Calculated properties

Co-Ru-Al compound CoRuAl₂ (P4/mmm), -3% strain applied along the [001] axis / PBEsol / atomic volume: 12 Å3/atom
Mo₃S₆Se₂Ta (Pm) / PBE+D3(BJ) / atomic volume: 18 Å3/atom
yttrium scandium oxide YScO₃ (R-3c) / r²SCAN / atomic volume: 13 Å3/atom
scandium bismuth aluminum oxide Sc₂BiAlO₆ (R3) / LDA / atomic volume: 11 Å3/atom
ordered GaTe₀.₅S₀.₅ (Fmmm), under 4.5 GPa pressure / PET-OMAD-S (machine-learned potential) / atomic volume: 21 Å3/atom
lead zinc selenide PbZnSe₂ (P-6m2) / rVV10 / atomic volume: 32 Å3/atom
corundum-type Mg4Ta2O9 (P-3c1), +2.4% biaxial strain in the (11-20) plane / r²SCAN / atomic volume: 11 Å3/atom [measured: unstrained Mg4Ta2O9 (P-3c1): volume = 10.82 Å³/atom (diffraction)]
Pt-Ag-In compound Pt₆AgIn (P4/mmm), (110) biaxial strain, ε = -2% / r²SCAN / atomic volume: 16 Å3/atom
CGe₃Si₆Sn₂ (Cm), (001) biaxial strain, ε = -1.5% / r²SCAN / atomic volume: 21 Å3/atom
ordered Sn₀.₅Si₀.₅O₂ (Cmmm) / PBEsol / atomic volume: 10 Å3/atom
Cu-Ni compound Cu₇Ni (Fm-3m), (001) biaxial strain, ε = -1.6% / PET-OMat-S (machine-learned potential) / atomic volume: 11 Å3/atom
tantalum tungsten chromium carbide TaWCrC (P-6m2) / LDA / atomic volume: 13 Å3/atom
thallium copper iodide TlCuI₃ (P6₃/mmc) / SevenNet-l3i5 (machine-learned potential) / atomic volume: 34 Å3/atom
B1 InN / LDA / atomic volume: 12 Å3/atom [measured: InN (P63mc): volume = 15.39 Å³/atom (diffraction)]
γ-ClCu, +3% strain applied along the [110] axis / GFN1-xTB (tight binding) / atomic volume: 21 Å3/atom [measured: unstrained ClCu (F-43m): volume = 19.90 Å³/atom (diffraction)]
AlB₃N₄ (P-6m2) / PBE+D3(BJ) / atomic volume: 11 Å3/atom